Simulation summary

Q: What does DFT-PBEsol give for Cu2Ni (Cmcm)?
A: The density is 9.407 g/cc, the average nearest-neighbour interatomic distance is 2.471 Å, the unit-cell parameter a is 3.542 Å, the cell length b is 10.47 Å, the unit-cell edge length c is 3.537 Å and the mean bond length between the Cu site and its 12 nearest neighbours is 2.493 Å.

Task: estimate the DFT (r2SCAN) result for BaMn2F6 (P-31m) (spins up-up-down).
Answer: largest local magnetic moment (spin contribution) 4.263 Bohr magnetons and energy relative to the ferromagnetically initialized state -0.012 meV per Mn atom

Q: What does PBEsol+D3(BJ) give for GaSe (P6<sub>3</sub>/mmc)?
A: The formation energy per atom is -0.30 eV atom⁻¹.
In experiments on GaSe (P-6m2), the formation enthalpy is -159 kJ/mol (298 K).

Q: What does PET-OMat-S (machine-learned potential) give for NaPuCO5 (No. 194)?
A: The average volume per atom is 13.6 A^3/atom.